Simulation summary

According to HSEsol, Al2LiRbSe4 (Pma2) has a ΔEf of -1.17 eV atom⁻¹.

According to r2SCAN meta-GGA, F6LiRu (R-3) has a ΔEf of -2.34 eV atom⁻¹.

According to r2SCAN meta-GGA, Ag2BKS3 (P2/c) has a ΔEf of -0.60 eV atom⁻¹.

In the lab, F3MgNa (Pnma) shows a formation enthalpy of -1702 kJ/mol, or -3.527 eV/atom (powder, 298 K, precipitation calorimetry). At the r2SCAN meta-GGA level, cubic F3MgNa shows a ΔEf of -3.46 eV atom⁻¹.

At the r2SCAN meta-GGA level, BeHNi2 (I4mm) shows a ΔEf of -0.18 eV atom⁻¹.

At the r2SCAN meta-GGA level, LiO6ScSi2 (P21/c) shows a ΔEf of -3.17 eV atom⁻¹.

According to DFT (PBE), Fe3HfIrSc (P63mc) has a ΔEf of -0.49 eV atom⁻¹.

According to r2SCAN meta-GGA, GaGeRe (I4mm) has a ΔEf of -0.04 eV atom⁻¹.

According to r2SCAN meta-GGA, NpTc2 (R-3m) has a ΔEf of -0.03 eV atom⁻¹.

At the r2SCAN meta-GGA level, As2CaPd2 (I4/mmm) shows a ΔEf of -0.80 eV atom⁻¹.

As measured, Ga2Ru (Fddd) has a formation enthalpy of -123 kJ/mol (give or take 0.017, by direct synthesis calorimetry). According to r2SCAN meta-GGA, Ga2Ru (Fddd) has a ΔEf of -0.43 eV atom⁻¹.

At the HSEsol level, defect chalcopyrite Ga2S4Zn shows a ΔEf of -0.88 eV atom⁻¹.

According to r2SCAN+rVV10, Cs2Nb3Tc3Te6 (P-6) has a ΔEf of -0.71 eV atom⁻¹.

At the r2SCAN+U level, CoO3Sm perovskite shows a ΔEf of -2.55 eV atom⁻¹.

Experiment gives RbPO3 (P21/c) a formation enthalpy of -1237 kJ/mol (298.15 K, National Bureau of Standards evaluation of decomposition pressures). According to DFT (PBE), RbPO3 (P21/c) has a ΔEf of -2.25 eV atom⁻¹.

In the lab, OV (face-centred cubic, Fm-3m) shows a formation enthalpy of -431.8 kJ/mol (298 K). At the r2SCAN+U level, OV (Pmmn) shows a ΔEf of -2.12 eV atom⁻¹.